Simulation summary

When Ga3ZrHf2 (Cmmm) is calculated with DFT (PBEsol), the volume per atom is 18 Å³ per atom.
We ran DFT-LDA on Ca4PI5 (C2/m) and found that its volume per atom is 33 Å³ per atom.
When Pt6TiIn (P4/mmm) is calculated with DFT (r2SCAN), the volume per atom is 16 Å³ per atom.
We ran optB86b-vdW on PdSb2 (Pnnm) (+1.2% uniaxial strain along [010]) and found that its volume per atom is 24 Å³ per atom. In the lab, unstrained PdSb2 (Pa-3) shows a volume of 22.45 Å³/atom (diffraction).